We ran SevenNet-0 (machine-learned potential) on Cs2NaYF6 in Fm-3m and found that its volume is 19.5 Å^3/atom.
We ran PBE+D3 on AlB5As6 in P-62m, no. 189 and found that its E_f is 0.46 eV atom⁻¹.
We ran PBE+SOC on ordered Sr0.25Ca0.75Si2 in C222, no. 21 (-1.2% uniaxial strain along [010]) and found that its near-Fermi-level density of states (DOS, window half-width ≈ 0.4 eV) is 0.282 states/eV per atom.
When ordered SnSSe0.5Te0.5 in P3m1, no. 156 (P3m1 order with 10% unlike pairs) is calculated with PET-OMAD-S (machine-learned potential) (remark: doubtful: it includes the strain energy of another functional's geometry), the ΔE relative to the P3m1 ordered structure (40% unlike pairs) is -1.201 meV atom⁻¹.
We ran PBE on Li2TiF6 in P4_2/mnm, no. 136 (-1.5% uniaxial strain along [100]) (remark: without LO-TO splitting) and found that its top zone-centre optical mode is 675 cm-1.
When KMgAs in P4/nmm, no. 129 (+3% biaxial strain in the (100) plane) is calculated with PET-OMAD-S (machine-learned potential), the elastic strain energy is 8.482 meV atom⁻¹ and the average in-plane stress (tensile positive) is 1.598 GPa.
We ran PBE on L10 CuNi in P4/mmm, no. 123 and found that its lowest zone-centre optic mode frequency (negative when imaginary) is 187.8 cm-1.
In the lab, AlV2O4 (Fd-3m) shows a volume of 9.82 Å³/atom (diffraction). When AlV2O4 in Fd-3m, no. 227 (started as Imma) is calculated with r2SCAN (remark: not the ground state), the volume is 10.2 Å^3/atom.
We ran CHGNet 0.3.0 (machine-learned potential) on Li8CoO6 in P6_3cm, no. 185 (+1% uniaxial strain along [0001]) and found that its elastic strain energy is 0.222 meV atom⁻¹ and its σ_uniaxial (tensile > 0) is 0.734 GPa.
We ran PBE on Fe3CuSbP in Pmc21 and found that its maximum local spin moment is 2.240 Bohr magnetons.
We ran LDA on Cr2WTa3C6 in P3 (remark: doubtful: it includes the strain energy of another functional's geometry) and found that its E_f is 0.06 eV atom⁻¹.
As measured, unstrained Ge (4-layer polytype, P63/mmc) has a highest zone-centre phonon of 299 cm⁻¹ (powder, Raman). When hexagonal-diamond Ge (+2.4% biaxial strain in the (0001) plane, other dimensions held) is calculated with PBE (remark: without LO-TO splitting), the top zone-centre optical mode is 269 cm-1.